crystal & space group & system & theory & result & experimental value \\
\hline
Rb$_2$AgVSe$_4$ & Fddd & absolute temperature 300 K & r²SCAN+rVV10 & phonon frequency at which cumulative κ$_{lat}$ reaches 50% of the total 24 cm^-1; phonon frequency at which cumulative κ$_{lat}$ reaches 90% of the total 82 cm^-1 & - \\
δ-yttrium(II) hydride & Fm-3m & - & r2SCAN meta-GGA & plasma energy ħω_p 4.7 eV; RMS Fermi speed 0.69 ×10⁶ m/s; logarithmic moment ω$_{ln}$ of the Eliashberg function 30 meV; Allen–Dynes root-mean-square phonon frequency ω$_2$ 64 meV; EPC constant λ × second moment of the phonon energy ⟨ω²⟩ 1200 meV²; phonon energy ħω where cumulative λ(ω) reaches λ/2 20 meV & YH2 (Fm-3m): plasma energy 4.45 eV (film, ellipsometry) \\